crystal, space group, case, expt., method, remark, result
CrFe3Te4, "P-43m, no. 215", -, -, OFR2, doubtful, density of states within about 0.2 eV of the Fermi energy 1.308 states/eV per atom; spin polarisation near the Fermi level -37.76 %; highest spin magnetic moment among all atomic sites 2.874 μ_B
Ti2Co, "I4/mmm, no. 139", +1.2% axial strain in the [110] direction, -, HSE03, -, total magnetic moment per atom 0.17 Bohr magnetons per atom
YScIn2N4, "I-4m2, no. 119", -, -, DFT (PBEsol), -, optical absorption threshold at 10 per micron 2.512 eV; R at 589 nm 31.96 %; n(589 nm) 3.589; extinction coefficient at 589 nm 0.200; n(193 nm) 1.886; extinction coefficient at 193 nm 1.963
ordered InP0.5As0.5, "Pm, no. 6", under biaxial strain of +0.5% in the (100) plane, -, DFT (PBEsol), -, total energy per atom referenced to zero strain 0.457 meV/atom; average in-plane stress (σ_xx + σ_yy)/2 (tensile > 0) 0.518 GPa
MoPt2Se5Te, "Cm, no. 8", -0.75% axial strain in the [010] direction, -, HSE06 hybrid DFT, -, theoretical E_g 0.51 eV
Na6AsPS8, Pm, -1% uniaxial strain along [001], -, PBE0, -, theoretical E_g 4.18 eV
SrSnS2, "R-3m, no. 166", -, -, DFT (PBEsol), -, average electron effective mass 0.26 m_0
In5GaAs3Sb3, "Pmm2, no. 25", under biaxial strain of +1.5% in the (100) plane, -, DFT (PBEsol), doubtful, extinction coefficient at 589 nm 1.705
Mg3Be3Se5Te, "P3m1, no. 156", -, -, DFT (PBEsol), -, hole effective mass (harmonic mean over directions) 0.403 m_0; G_H 21.96 GPa; isotropic Young's modulus in the Voigt–Reuss–Hill (VRH) scheme 58.32 GPa; C11 89.70 GPa; C12 36.62 GPa
CrZrN2, "C2/m, no. 12", magnetic moments in a 120° spiral, -, BLYP, -, total magnetic moment per atom 0.00 Bohr magnetons per atom
Ag15P4S16Cl3, "I-43d, no. 220", under biaxial strain of -3% in the (110) plane, unstrained Ag15P4S16Cl3 (I-43d): volume = 21.49 Å³/atom (diffraction), DFT (PBEsol), "doubtful: the cells may differ in a second way, such as a distortion that only some of them made, so their differences needn't come from the stated change", average volume per atom 20.3 Å3/atom
FeRuPt4Ni4, "P4mm, no. 99", -, -, r2SCAN meta-GGA, -, E_form -0.08 eV/atom
FeCo4Pt6Rh, Pmm2, -, -, DFT-LDA, doubtful: it includes the strain energy of another functional's geometry, E_form -0.05 eV/atom
ordered CdS0.25Se0.5Te0.25, "P4/mmm, no. 123", P = 1.5 GPa, -, DFT (PBEsol), -, average volume per atom 22.5 Å3/atom
Ga5Sb2AsTe3, "Pmm2, no. 25", in the Ga5Sb2AsSe3 lattice, -, DFT (PBEsol), -, density of states within about 0.4 eV of the Fermi energy 0.073 states/eV per atom
HfZrPtS6, "P3m1, no. 156", -, -, r²SCAN+D3(BJ), -, hole effective mass (harmonic mean over directions) 1.062 m_0
magnesium antimonate, "P-421m, no. 113", -, -, HLE17, doubtful, hole effective mass (harmonic mean over directions) 7.345 m_0
Ag2CdSiO4, "I-4, no. 82", -, -, r2SCAN meta-GGA, -, average volume per atom 13.4 Å3/atom
C26H12S8, "P-1, no. 2", -, -, rVV10, -, E_form 0.04 eV/atom
Ga5N3As2, "C2, no. 5", -, -, r²SCAN+D3(BJ)-ATM+SOC, -, theoretical E_g 0.98 eV
Sr2CaSe3, "Cmcm, no. 63", -, -, HSEsol, -, "theoretical direct gap E_g,dir 2.638 eV"
Rb2CaMgSb2, "P-4m2, no. 115", +1% axial strain in the [001] direction, -, PBEsol+D3, -, average electron effective mass 0.15 m_0
Hf2TiWC4, "C2/m, no. 12", -, -, r2SCAN meta-GGA, -, E_form -0.86 eV/atom
ordered Mg0.25Hg0.25Zn0.5Te, "Amm2, no. 38", under biaxial strain of +1% in the (010) plane, -, DFT-LDA, -, "theoretical direct gap E_g,dir 0.324 eV"